Simulation summary

r2SCANh predicts that orthorhombic perovskite FeSmO3 (r2SCAN+U relaxed structure) (remark: 4f levels left out) has a calculated Eg of 3.08 eV. When FeSmO3 (Pnma) is measured, the optical gap is 2.06 eV.
G0W0 from r2SCAN+U with spin-orbit coupling gives ferberite (WFeO4) (r2SCAN+U relaxed structure) a calculated Eg of 1.63 eV.
HSEsol gives tetragonal K2CeP2O8 (space group I41/amd) a calculated Eg of 3.44 eV. In the lab, K2CeP2O8 (P21/c) shows a band gap of 2.46 eV (optical absorption).
G0W0 from PBE predicts that CsHoZnTe3 (space group Cmcm) (on the r2SCAN+rVV10 structure) (remark: 4f levels left out) has a calculated Eg of 2.49 eV. In experiments on it, the band gap is 2.12 eV (orthorhombic, approximate).
revPBE+D3 gives Sr3Ga3TaSi2O14 (space group P321) a calculated Eg of 4.04 eV.
DD-RSH-CAM gives orthorhombic Nd2Te3 (space group Pnma) (lattice parameters and atomic positions from r2SCAN+rVV10) (remark: 4f levels left out) a calculated Eg of 0.34 eV. Experimentally, Nd2Te3 (phase not stated) has a band gap of 0.8 eV.
DFT-r2SCAN predicts that tetragonal CdP2 has a calculated Eg of 1.66 eV. As measured, it has a band gap of 2.02 eV (single crystal, 293 K).
CAM-B3LYP gives orthorhombic LaInO3 (space group Pnma) (on the r2SCAN structure) a calculated Eg of 7.33 eV.
r2SCAN0 gives orthorhombic InYBa2Te5 (space group Cmc21) (lattice parameters and atomic positions from r2SCAN+rVV10) a calculated Eg of 2.24 eV. In experiments on it, the band gap is 1.36 eV (powder, diffuse reflectance).
DFT-HSE06 predicts that orthorhombic LuPrSe3 (space group Cmcm) (remark: 4f levels left out) has a calculated Eg of 1.14 eV. When LuPrSe3 (Cmcm) is measured, the optical gap is 1.56 eV (at an unstated temperature, by diffuse reflectance).
rVV10 gives FeLuO3 orthoferrite a calculated Eg of 0.48 eV. In experiments on it, the optical gap is 2.06 eV (taking the gap as direct, at an unstated temperature, from a Tauc plot of absorbance, on a powder).
HSE06 with spin-orbit coupling gives orthorhombic Sr2Si5N8 (space group Pmn21) (geometry optimized with r2SCAN) a calculated Eg of 4.46 eV. In experiments on it, the optical gap is 4.4 eV (approximate, reflection spectrum).
DD-r2SCANH with spin-orbit coupling gives hexagonal CuLa3GeSe7 (space group P63) (lattice parameters and atomic positions from r2SCAN+rVV10) a calculated Eg of 2.17 eV. In the lab, it shows a band gap of 2.0 eV (hexagonal, approximate value).
r2SCAN+D3 gives Gd2CuO4 (space group I4/mmm) a calculated Eg of 0.31 eV. In the lab, it shows an optical gap of 1.36 eV.
r2SCAN0 predicts that tetragonal InAgTe2 (space group I-42d) has a calculated Eg of 1.89 eV. In the lab, it shows a band gap of 0.96 eV (chalcopyrite).
PBE0 gives orthorhombic In2Ba2Se5 (space group Pbca) (lattice parameters and atomic positions from r2SCAN+rVV10) a calculated Eg of 3.02 eV.
DFT-PBEsol gives cubic Fe5Y3O12 (space group Ia-3d) a calculated Eg of 0.45 eV. When it is measured, the band gap is 3.0 eV.
AM05 gives ilmenite-type TiMgO3 a calculated Eg of 3.64 eV. In the lab, TiMgO3 (R-3) shows a band gap of 3.7 eV (geikielite).
PBE0 predicts that X2 phase Y2SiO5 has a calculated Eg of 7.21 eV. In the lab, Y2SiO5 (C2/c) shows an optical gap of 6.69 eV (8 K).
rev-vdW-DF2 predicts that rock-salt VN has a calculated Eg of 0.00 eV. As measured, it has a band gap of 0 eV (NaCl type, a metal, no gap).
PBE0 predicts that tetragonal LaOCl (space group P4/nmm) (on the r2SCAN structure) has a calculated Eg of 6.44 eV.
DFT-HSE06 gives monoclinic CrSrO4 (space group P21/c) a calculated Eg of 4.43 eV. In experiments on it, the band gap is 2.44 eV (powder, UV-visible diffuse reflectance).
HSEsol gives monoclinic YCl3 (space group C2/m) a calculated Eg of 6.29 eV.
PBE+D3 gives tetragonal ZnBr2 (space group I41/acd) a calculated Eg of 3.13 eV.